{"formula": "TiNbZn2", "sg": "P4/mmm, tetragonal", "case": "+2% uniaxial strain along [100]", "xc": "DFT-PBEsol", "volume per atom [A^3/atom]": 15.2}
{"formula": "NbAu2", "sg": "P6/mmm, hexagonal", "xc": "BEEF-vdW", "volume per atom [A^3/atom]": 17.9, "experimental value": "volume 16.69 Å³/atom (diffraction)"}